rhombohedral VSiSe3 (R-3, no. 148); r²SCAN+rVV10; average volume per atom: 22.1 Å³/atom
cubic lithium lanthanum arsenide Li3La3As4 (I-43d, no. 220); DFT (r2SCAN); average volume per atom: 21.8 Å³/atom
rhombohedral barium palladium thorium oxide Ba2PdThO6 (R-3, no. 148); DFT (r2SCAN); average volume per atom: 15.4 Å³/atom
MgGaAlO4 (P4122); DFT (r2SCAN); average volume per atom: 9.9 Å³/atom
monoclinic ordered Na0.5Li1.5HgO2 (Pm, no. 6); DFT (r2SCAN); average volume per atom: 14.2 Å³/atom
trigonal SiTe2 (P-3m1, no. 164); vdW-DF-cx; average volume per atom: 26.8 Å³/atom
monoclinic bismuth scandium telluride BiScTe3 (C2/m, no. 12); r²SCAN+rVV10; average volume per atom: 32.7 Å³/atom
FeKCs2F6 double perovskite; r²SCAN+U; average volume per atom: 18.5 Å³/atom
LiCrO2 (Cmc21); r²SCAN+U; average volume per atom: 8.9 Å³/atom [experimental value: LiCrO2 (R-3m): volume 8.76 Å³/atom (diffraction)]
tetragonal intermetallic Mo4CrFe3Pt8 (P4/mmm, no. 123); DFT (r2SCAN); average volume per atom: 14.6 Å³/atom
monoclinic barium calcium oxide BaCa2O3 (P2/m, no. 10); DFT (r2SCAN); average volume per atom: 16.3 Å³/atom
rhombohedral tin molybdenum oxide Sn2Mo3O8 (R3m, no. 160), treated as non-magnetic; r²SCAN+rVV10; average volume per atom: 14.7 Å³/atom
rhombohedral barium palladium oxide BaPdO2 (R-3, no. 148); DFT (r2SCAN); average volume per atom: 19.7 Å³/atom
cubic niobium iron carbide Nb3Fe3C (Fd-3m, no. 227); DFT (r2SCAN); average volume per atom: 13.6 Å³/atom
triclinic copper nickel oxide Cu3NiO5 (P-1, no. 2); r²SCAN+U; average volume per atom: 10.7 Å³/atom
orthorhombic MnKC4Sb (Immm, no. 71); DFT (r2SCAN); average volume per atom: 18.3 Å³/atom
monoclinic aluminum vanadium oxide AlVO3 (C2/c, no. 15); r²SCAN+U; average volume per atom: 10.3 Å³/atom
tetragonal mercury beryllium oxide HgBeO2 (P4_2/mmc, no. 131); r²SCAN+rVV10; average volume per atom: 11.9 Å³/atom
orthorhombic magnesium manganese rhodium phosphide MgMn2Rh2P4 (Cmcm, no. 63); r²SCAN+rVV10; average volume per atom: 15.0 Å³/atom
tetragonal Cs2MnGaO8H4 (I-4, no. 82); r²SCAN+rVV10; average volume per atom: 16.3 Å³/atom
monoclinic intermetallic Mn3Pd2Ga (C2/m, no. 12); DFT (r2SCAN); average volume per atom: 15.0 Å³/atom
rhombohedral palladium telluride Pd5Te3 (R3, no. 146); r²SCAN+rVV10; average volume per atom: 20.8 Å³/atom
MgRu2O5 (C2/c); DFT (r2SCAN); average volume per atom: 10.7 Å³/atom
BiTeS4 (P-1); DFT (r2SCAN); average volume per atom: 31.7 Å³/atom
monoclinic ArYF3 (P2_1, no. 4), treated as non-magnetic; r²SCAN+rVV10; average volume per atom: 19.1 Å³/atom
Ba2Sb2Te3 (R-3m); rev-vdW-DF2; average volume per atom: 43.1 Å³/atom
rhombohedral cobalt aluminum sulfide Co2Al2S5 (R3m, no. 160); r²SCAN+rVV10; average volume per atom: 17.6 Å³/atom
cubic yttrium scandium oxide Y3ScO6 (Ia-3, no. 206); DFT (r2SCAN); average volume per atom: 14.1 Å³/atom
orthorhombic cobalt palladium germanide CoPdGe (Pnma, no. 62); DFT-PBEsol; average volume per atom: 13.0 Å³/atom
Ge2ON2 (C2/m); r²SCANh; average volume per atom: 10.1 Å³/atom [experimental value: Ge2ON2 (Cmc21): volume 13.68 Å³/atom (diffraction)]
tetragonal sodium calcium selenide NaCa2Se (P4/nmm, no. 129); DFT (r2SCAN); average volume per atom: 33.5 Å³/atom
rhombohedral silver indium sulfide AgInS2 (R-3m, no. 166); DFT (r2SCAN); average volume per atom: 19.9 Å³/atom [experimental value: volume 19.76 Å³/atom (diffraction)]